Calculated properties

According to r2SCAN, full-Heusler SnPd2Lu has an atomic volume of 18.5 Å³/atom. Measurements on it find a volume of 18.34 Å³/atom (diffraction).